HISS gives TiP (P-6m2) a volume of 15 Å³ per atom.

PBEsol predicts that hexagonal PdLaGe (P6₃/mmc, #194) (remark: doubtful) has a resistivity from phonons at 300 K (in the basal plane) of 87.55 μΩ cm, a resistivity from phonons at 300 K (along c) of 250.2 μΩ cm, an electron-phonon coupling constant λ of 2.193 and an electrons' mean free path at 300 K of 1.365 nm.

LAK gives tetragonal NbHfSc₂Ge₂ (P4̄m2, #115) (on the lattice of Sc2TiNbGe2) a density of states within about 0.2 eV of the Fermi level of 0.677 states/eV per atom.

LDA predicts that hexagonal WSi₂ (+1% uniaxial strain along [1-100]) has a volume of 13 Å³ per atom. Measurements on unstrained WSi2 (I4/mmm) find a volume of 13.48 Å³/atom (diffraction).

r2SCAN-L gives tetragonal MgNaAsO₄ (I4̄, #82) a calculated band gap of 4.1 eV.

HSE06 predicts that Ca4Mg2Sb3As (Cm) (on the lattice of Sr4Mg2Sb3As) has a calculated smallest direct gap of 1.527 eV.

MACE-MPA-0 (machine-learned potential) predicts that rhombohedral AuNb₂C (R3̄m, #166) has a shear modulus (Hill average) of 56.62 GPa, a Young's modulus (Hill average) of 148.9 GPa, an elastic constant C11 of 221.7 GPa, an elastic constant C12 of 87.64 GPa, an elastic constant C13 of 96.28 GPa and an elastic constant C33 of 205.3 GPa.

MS1 gives tetragonal HgAg₂SiS₄ (I4̄2m, #121) a hole mass (harmonic mean over directions) of 0.982 m_e.

optPBE-vdW predicts that orthorhombic Pb₂BaS₃ (Immm, #71) (remark: doubtful) has a mean electron mass of 0.27 electron masses.

PET-OMAD-S+D3(BJ) (machine-learned potential) gives trigonal GaBP₂ (P3m1, #156) (+1.5% biaxial strain in the (0001) plane) a lowest optical phonon at the zone centre (negative if imaginary) of 59.06 cm⁻¹.

r²SCAN predicts that monoclinic Ga₂BAlN₃P (Pm, #6) has a lowest optical phonon at the zone centre (negative if imaginary) of 151.3 cm⁻¹.

LDA predicts that triclinic InHSe (P1̄, #2) (remark: doubtful: it relaxed to a cell whose proportions differ from the given one's by over 8%) has an energy of formation of -0.4 eV per atom.

WC gives Ti3Ru4Ta (Pmmm) a density of states within about 0.2 eV of the Fermi level of 0.470 states/eV per atom.

PBEsol predicts that monoclinic Cu₂Ir₃CoBa₂ (Pm, #6) has a density of states within about 0.4 eV of the Fermi level of 0.681 states/eV per atom, a spin polarisation near the Fermi level of -19.33 %, a shear modulus (Hill average) of 36.75 GPa, a Young's modulus (Hill average) of 96.85 GPa, a highest zone-centre vibration of the computed cell of 268.2 cm⁻¹ and a largest spin moment on one atom of 1.395 μB.

evGW0@r2SCAN gives tetragonal TlCdCsF₄ (I4mm, #107) (on the lattice of CsMgTlF4) a calculated smallest direct gap of 6.649 eV.

optB88-vdW gives hexagonal Al₃IrHf₃Si₂ (P6̄2m, #189) an energy of formation of -0.7 eV per atom.

rVV10 gives trigonal PbSnGe₂Te₆ (P312, #149) (+1% biaxial strain in the (0001) plane, other dimensions held) (remark: without LO-TO splitting) a top optical phonon of 243 cm⁻¹.

BEEF-vdW predicts that orthorhombic CuAuZrHf (Cmm2, #35) has a density of states within about 0.4 eV of the Fermi level of 0.538 states/eV per atom.

HSE06 gives SrO4 (C2/c) (remark: doubtful) a calculated smallest direct gap of 0.662 eV.

WC gives orthorhombic Cu₃SrS₂O₂ (Amm2, #38) (remark: doubtful: it relaxed to a cell whose proportions differ from the given one's by over 8%) a density of states within about 0.4 eV of the Fermi level of 0.244 states/eV per atom and a highest zone-centre vibration of the computed cell of 455.4 cm⁻¹.

SevenNet-l3i5 (machine-learned potential) predicts that orthorhombic GaNb₈ (Fmmm, #69) has an energy of formation of 0.0 eV per atom.

rVV10 gives TiPH (F-43m) a volume of 14 Å³ per atom.

r²SCAN gives tetragonal ZnCd₂SeTe₂ (I4̄m2, #119) a hole mass (harmonic mean over directions) of 0.223 m_e.

CHGNet 0.3.0 (machine-learned potential) gives magnetite (Fe₃O₄) (Fd3̄m, #227) (at 15 GPa) (remark: without LO-TO splitting) a top optical phonon of 679 cm⁻¹. In the lab, Fe3O4 (magnetite, Fd-3m) at ambient pressure shows a highest zone-centre phonon of 664.9 cm⁻¹ (A1g Raman mode, Lorentzian fit, Raman spectroscopy).

r²SCAN gives orthorhombic PdLa₂Si₃ (Pmm2, #25) a density of states within about 0.2 eV of the Fermi level of 0.373 states/eV per atom.

OFR2 gives La2NiZn (Amm2) a density of states within about 0.2 eV of the Fermi level of 0.983 states/eV per atom and a mean Fermi velocity of 2.362 10⁵ m/s.

HSE06 gives InAu5Al (P4/mmm) (remark: doubtful: it includes the strain energy of another functional's geometry) an energy of formation of -0.2 eV per atom.

optB86b-vdW gives W2Ta2C3 (C2/m) a density of states within about 0.2 eV of the Fermi level of 0.323 states/eV per atom.

PET-MAD-S 1.6 (machine-learned potential) predicts that LiCa2AgBr6 (R3) has an elastic constant C44 of 12.62 GPa, a Poisson's ratio (Hill average) of 0.324, a longitudinal speed of sound in a polycrystal of 3.284 km/s, a transverse speed of sound in a polycrystal of 1.675 km/s and an elastic Debye temperature of 182.2 K.

r²SCAN gives tetragonal Zn₃ScY₂ (P4/mmm, #123) a resistivity times mean free path, ρλ (along c) of 15.59 10⁻¹⁶ Ω m².

HSE06 predicts that monoclinic Ga₃CuIn₂O₆ (C2/m, #12) (+3% biaxial strain in the (001) plane, other dimensions held) has a calculated band gap of 0.0 eV.

r²SCAN predicts that ZrGaAl2 (I4/mmm) (at 5 GPa) has a lattice constant a of 3.861 Å, a lattice constant c of 8.983 Å, a density of 5.330 g/cm³, a mean distance to the nearest neighbour of 2.730 Å, a shortest distance from Ga to its first shell of neighbours of 2.730 Å and a longest distance from Ga to its first shell of neighbours of 2.961 Å.